β-Ga2O3 in C2/m, Al on Ga's site next to S on O's site
functional: HSE06
remark: the host may rearrange around Al_Ga–S_O(+4)
metastable (4+/5+) charge transition level above the VBM: 0.10 eV
metastable (4+/5+) charge transition level below the CBM: 4.08 eV
metastable (3+/4+) charge transition level above the VBM: 1.90 eV
metastable (3+/4+) charge transition level below the CBM: 2.28 eV

orthorhombic AsCsSe2 in Pbca, small electron polaron
functional: r²SCAN+rVV10
self-trapping energy: 0.20 eV
trap level below the conduction band edge: 1.02 eV
strain energy of the distorted lattice: 0.82 eV
hopping barrier: 0.20 eV

monoclinic NiPd3Si4 in P2_1/m, isolated Sc impurity
functional: r²SCAN
remark: it replaces Si; with a chemical potential of 0.0 eV for the replaced atom
E_sol relative to the pure solute element: -0.60 eV

Sr3In(BO3)3 in R-3, (11-20) surface, ending in SrO over Sr, from the bulk band edges
functional: HSE06
ionisation energy: 5.18 eV

Co in Fm-3m
functional: r²SCAN
cobalt site moment: 1.95 Bohr magnetons
measured: Co (cubic close-packed (fcc), nanocrystalline, Fm-3m): ordered moment 1.8 μB (film, 21.6 nm, for Co, 300 K, SQUID magnetometry)

tetragonal FeMn4Ti5 (100) surface in P4/mmm, 5 Ti termination above Mn4Fe and, on the other side, Mn4Fe termination above 5 Ti
functional: r²SCAN
average surface energy: 1.85 J/m^2
average tensile surface stress (τ11 + τ22)/2: 2.2 N/m

Nb2O3 in C2/c, (001) surface, ending in Nb over 3 O
functional: r²SCAN
surface energy σ: 1.91 J/m^2

monoclinic Cu2GaInSe2Te2 in C2, N_Se
functional: HSE06
(1-/0) charge transition level above the VBM: 0.03 eV
(1-/0) charge transition level below the CBM: 0.94 eV

hexagonal SeTe2 in P6_3mc, P_Se, in the growth that favours it most
functional: r²SCAN+rVV10 with HSE06 band edges
energy of formation for net charge +1 with the electron chemical potential at the VBM: 1.31 eV
energy of formation for net charge -1 with the electron chemical potential at the VBM: 1.67 eV

SrRuTaO6 in P312, (10-11) surface, ending in O over O and Ru, from the bulk band edges
functional: r²SCAN
ionisation energy: 6.73 eV

BaTi2O5 in Pnma, Ta on Ti's site, site 4c at 0.27 0.25 0.9
functional: r²SCAN with HSE06 band edges
remark: further charges may be stable
(0/1+) charge transition level above the VBM: 4.02 eV
(0/1+) charge transition level below the CBM: 0.51 eV

PrPdZn in P-62m, (10-10) surface, ending in Pr over Pd
functional: r²SCAN
work function φ: 2.87 eV